Calculated properties

[DFT-r2SCAN] Hf3Ni3Pt9In (P-6m2, no. 187): density = 17.46 g/cm³, energy above competing phases = 55 meV/atom, cohesive energy = 6.26 eV/atom, states at Fermi level = 0.33 per eV per atom
[DFT-PBEsol] Ac6N5F (C2/m): density = 9.90 g/cm³, energy above competing phases = -21 meV/atom, states at Fermi level = 0.23 per eV per atom
[DFT-r2SCAN] Hf12Os9Au5 (Cmmm, no. 65): formation energy = -0.65 eV/atom
[DFT-r2SCAN] Mg3Si2Te6 (P-31c), (2-1-12) surface: surface energy = 0.41 J/m2
[r²SCAN+rVV10] CsHf25C20Sb10 (C2/m, no. 12): mean surface energy of the equilibrium shape = 0.45 J/m², share of the equilibrium shape on its main form of face = 84 %
[DFT-r2SCAN] Ti5SiSb3 (Pnma, no. 62) (remark: the magnetic order is undecided): magnetic moment = 0.02 μB/atom
[DFT-r2SCAN] minium (Pb3O4): electron effective mass = 0.41 m_e
[r²SCAN+rVV10] SiO2(010) surface (Cmc2_1, no. 36): surface energy = 1.69 J/m2 [expt.: SiO2 (amorphous): mean surface energy 0.26 J/m² (siloxane (Si-O-Si) surface)]
[DD-r²SCANH with spin-orbit coupling] NaMgAuSnO4 (P2_1/c, no. 14): excess of the least direct gap over the band gap by DD-r2SCANH = 0.01 eV
[DFT-r2SCAN] Mg11V10O21(111) surface (Cm, no. 8) (remark: may be polar): surface energy = 1.99 J/m2
[DFT-HSE06] In2Ga3AlAs6 (Pmn2_1, no. 31): theoretical least direct gap = 1.21 eV, theoretical band gap with spin-orbit coupling = 1.11 eV
[DFT-r2SCAN] CaYPd6 (Fm-3m, no. 225): shear modulus = 40 GPa, Young's modulus = 109 GPa
[DFT-HSE06] WTeSe (Pnnm): theoretical least direct gap = 1.54 eV, theoretical band gap with spin-orbit coupling = 1.21 eV
[DFT-r2SCAN] Li2HfN2 (P6_3/mmc, no. 194): formation energy = -1.17 eV/atom
[DFT-r2SCAN] Pd2MnSn (Fm-3m, no. 225): magnetic moment = 1.09 μB/atom [expt.: saturation moment per atom 1.058 μB (saturation magnetisation)]
[DFT-r2SCAN] CaAl2O4 (R-3m): volume = 11.2 Å³/atom [expt.: CaAl2O4 (P21/c): volume 12.76 Å³/atom (diffraction)]
[r²SCAN+U] LiFeVO4 (Cmcm, no. 63): shear modulus = 49 GPa, Young's modulus = 126 GPa
[DFT-r2SCAN] CoGeAs (P2_1/c, no. 14): shear modulus = 75 GPa, Young's modulus = 189 GPa
[G0W0 with the Bethe-Salpeter equation (from r²SCAN)] Ac4O3I4 (Pmm2, no. 25): energy of the lowest direct exciton by G0W0 and the Bethe-Salpeter equation = 1.51 eV, theoretical binding energy of the exciton that the optical gap counts = 0.26 eV
[DFT-r2SCAN] Mn3Fe3BP2 (P-62m, no. 189): formation energy = -0.45 eV/atom
[DFT-r2SCAN] CaPtSn (Pnma, no. 62): density = 8.75 g/cm³, energy above competing phases = -81 meV/atom, cohesive energy = 4.68 eV/atom, states at Fermi level = 0.38 per eV per atom
[DFT-r2SCAN] RhIrCu2 (P4/nmm, no. 129): volume = 12.7 Å³/atom
[DFT-r2SCAN] TlAgMgHgSe4 (I-4), (001) surface: surface energy = 0.35 J/m2
[r²SCAN0] Sr16ThHf15O48 (P-1, no. 2): volume = 13.7 Å³/atom
[DFT-r2SCAN] Lu4Pd3(001) surface (I4/mmm, no. 139): work function = 3.46 eV
[DFT-r2SCAN] Co2Ir5Ge (Amm2, no. 38): largest atomic moment = 2.08 μB, magnetisation = 0.00 T, size of the spin polarisation at Fermi level = 0.00 %, lead of parallel spins over the best other order = -62 meV per magnetic atom
[DFT-r2SCAN] Ag2SiO3 (P2_12_12_1, no. 19): magnetic moment = 0.00 μB/atom
[the study of adsorption in HSE06 (starting from r²SCAN's structures)] GaAl5O9 (C2/m), (100) surface: adsorption energy of H2O by HSE06 = -0.44 eV
[DFT-r2SCAN] FeTaO4(11-1) surface (P2/c, no. 13): ionization potential = 7.05 eV
[DFT-r2SCAN] Y5Ni6 (Cmmm, no. 65): theoretical band gap = 0.00 eV
[DFT-r2SCAN] Rh2Se (Fm-3m, no. 225): formation energy = -0.11 eV/atom
[DFT-HSE06] Ba2Sb7I (P2_13, no. 198): theoretical band gap = 1.61 eV